Calculated properties

Hf2ZrO6 (hafnium zirconium oxide) in P-3m1 by SevenNet-0+D3(BJ) (machine-learned potential) → V/N 10.9 Å3/atom
RhCo3Pt intermetallic in R3m, +1.6% biaxial strain in the (0001) plane by r2SCAN+rVV10 → magnetization M 1.34 μB/atom
ordered Cd0.5Zn0.5O in P3m1, +2.25% biaxial strain in the (0001) plane by PET-OMat-S (machine-learned potential) → ΔE vs. the undeformed cell 6.377 meV atom⁻¹, average in-plane stress (σxx + σyy)/2 (tensile > 0) 2.993 GPa
SbAsF6 in Pm by PET-MAD-S 1.6+D3(BJ) (machine-learned potential) (remark: doubtful: it relaxed to a cell whose proportions differ from the given one's by over 8%) → bulk modulus 18 GPa
Mg2FeB6 (magnesium iron boride) in C2/m by MACE-MPA-0 (machine-learned potential) → V/N 8.8 Å3/atom
GeY2Te4 in I-4m2, on the lattice of GeSb2Te4 by DFT (PBE) → computed smallest valence-to-conduction band gap at the same k-point 0.652 eV
bct Sn in I4/mmm by DFT (PBEsol) → a 3.914 angstrom, lattice parameter c 3.421 angstrom, density 7.522 g/cm^3, nearest-neighbor distance averaged over all atoms 3.254 angstrom [experimental value: a = 3.182, c = 5.831 Å (diffraction); Sn (white tin, I41/amd): density = 7.28 g/cm³ (293 K)]
CuPt-ordered GaAlAs2 in R3m, -1% biaxial strain in the (0001) plane by DFT (PBE) → strain component in the direction normal to (0001) 0.466 %